Computed values

r²SCAN gives orthorhombic GaPt$_3$Y$_4$ (space group Pmm2, orthorhombic) a volume of 22 Å³/atom.

r²SCAN gives hexagonal Ga$_9$Ni$_2$K (space group P6/mmm, hexagonal) a volume of 18 Å³/atom.

r²SCAN+rVV10 gives TaNi6In (space group P63/mmc) a volume of 12 Å³/atom.

r²SCAN+rVV10 gives Ga$_{12}$SrO$_{19}$ magnetoplumbite a volume of 10 Å³/atom.

r²SCAN+rVV10 gives CaGeTe2 (space group R-3m) a volume of 29 Å³/atom.

HSE gives ilmenite-type SnMgO$_3$ a volume of 11 Å³/atom.

r²SCAN predicts that orthorhombic Mg$_2$AgF$_5$ (space group Cmcm, orthorhombic) has a volume of 14 Å³/atom.

r²SCAN+rVV10 gives orthorhombic SnZr$_3$O$_8$ (space group Fmm2, orthorhombic) a volume of 11 Å³/atom.

r²SCAN predicts that triclinic Ni$_6$O$_7$ (space group P$\bar{1}$, triclinic) has a volume of 9 Å³/atom.

r²SCAN predicts that hexagonal Rh$_6$Sn$_3$B$_2$Bi$_2$ (space group P$\bar{6}$2m, hexagonal) has a volume of 17 Å³/atom.

r²SCAN+U gives rhombohedral BaCo$_2$As$_2$O$_8$ (space group R$\bar{3}$, rhombohedral) a volume of 13 Å³/atom. Experiment gives BaCo2As2O8 (R-3) a volume of 13.08 Å³/atom (293 K, diffraction).

r²SCAN gives rhombohedral Ti$_8$O$_{13}$ (space group R$\bar{3}$, rhombohedral) a volume of 11 Å³/atom.